Computed values

Q: What does rev-vdW-DF2 give for a neutral O self-interstitial in AuAsO4 (No. 82) (48-atom host supercell)?
A: The calculated largest Eg near the Fermi energy is 1.456 eV and the calculated electronic gap between occupied and empty levels is 1.456 eV.

Task: estimate the HSE06 result for the calcium manganese tungsten oxide Ca2MnWO6 (No. 14) (remark: not the ground state).
Answer: calculated largest Eg near the Fermi energy 2.369 eV, calculated electronic gap between occupied and empty levels 2.369 eV and highest spin magnetic moment among all atomic sites 4.370 μ_B
As measured, it has an ordered moment of 4.91 μB (for Mn, 1.9 K, neutron powder diffraction).

Q: What does r2SCAN give for the nickel rhodium fluoride NiRhF6 (No. 148)?
A: The calculated largest Eg near the Fermi energy is 1.752 eV and the calculated electronic gap between occupied and empty levels is 0.246 eV.

Task: estimate the M05-2X result for Br substituting for N in CuCNS (P63mc) (1 in 8).
Answer: calculated largest Eg near the Fermi energy 4.809 eV and calculated electronic gap between occupied and empty levels 4.809 eV
Experimentally, undoped CuCNS (P63mc) has a band gap of 3.6 eV.

Task: estimate the HSE12 result for Sb substituting for Si in Ba2SiS4 (Ama2) (1 in 4).
Answer: calculated largest Eg near the Fermi energy 1.446 eV, calculated electronic gap between occupied and empty levels 1.309 eV, net spin magnetisation per cell 1 μ_B and highest spin magnetic moment among all atomic sites 0.265 μ_B

Task: estimate the HSE06 result for the copper platinum bismuth sulfide CuPtBiS3 (No. 19).
Answer: calculated largest Eg near the Fermi energy 1.431 eV and calculated electronic gap between occupied and empty levels 1.431 eV

Q: What does M05-2X give for S substituting for O in Rb3WO3F3 (R3) (1 in 9)?
A: The calculated largest Eg near the Fermi energy is 6.914 eV and the calculated electronic gap between occupied and empty levels is 6.914 eV.

Q: What does optB86b-vdW give for Ag3PSe4 (No. 31)?
A: The calculated largest Eg near the Fermi energy is 0.406 eV and the calculated electronic gap between occupied and empty levels is 0.406 eV.

Task: estimate the BEEF-vdW result for Ag substituting for Cu in KCuBi2S4 (P21) (1 in 4).
Answer: calculated largest Eg near the Fermi energy 0.777 eV and calculated electronic gap between occupied and empty levels 0.777 eV

Q: What does HSE12 give for Zr substituting for Ta in Ba3Ta2O8 (R-3m) (1 in 4)?
A: The calculated largest Eg near the Fermi energy is 5.001 eV, the calculated electronic gap between occupied and empty levels is 0.304 eV, the net spin magnetisation per cell is 1 μ_B and the highest spin magnetic moment among all atomic sites is 0.275 μ_B.

Task: estimate the MS-B86bl result for Mo substituting for Ta in Ca2LaTaO6 (R-3) (1 in 7).
Answer: calculated largest Eg near the Fermi energy 2.429 eV and calculated electronic gap between occupied and empty levels 0.603 eV

Task: estimate the HSE06 result for a N-on-O substitution (2-fold site) in calcium gallium oxide Ca3Ga2O6 (No. 139) (dopant: N, 8.33%) (remark: doubtful: the cell isn't fully relaxed).
Answer: calculated largest Eg near the Fermi energy 1.499 eV, calculated electronic gap between occupied and empty levels 1.499 eV, net spin magnetisation per cell 1 μ_B and highest spin magnetic moment among all atomic sites 0.645 μ_B

Task: estimate the HISS result for Zr2Sn2S7Se (No. 156).
Answer: calculated largest Eg near the Fermi energy 1.681 eV and calculated electronic gap between occupied and empty levels 1.681 eV

Q: What does LDA give for a H-on-O substitution in stishovite (silicon dioxide) (dopant: H, 6.25%) (remark: doubtful: the moment doesn't fit the electron count, so bands are partly filled on this k-mesh)?
A: The calculated largest Eg near the Fermi energy is 4.294 eV and the calculated electronic gap between occupied and empty levels is 0.000 eV.
Measurements on undoped SiO2 (P42/mnm) find an optical gap of 8.75 eV (single crystal, 290 K, optical absorption threshold).

Task: estimate the HSE06 result for a Cd-on-Cu substitution in a sheet of CuC4N2H4Cl2 (1 of 4 replaced).
Answer: calculated largest Eg near the Fermi energy 3.011 eV and calculated electronic gap between occupied and empty levels 3.011 eV

Task: estimate the HSE06 result for magnesium carbodiimide (No. 194).
Answer: calculated largest Eg near the Fermi energy 4.969 eV and calculated electronic gap between occupied and empty levels 4.969 eV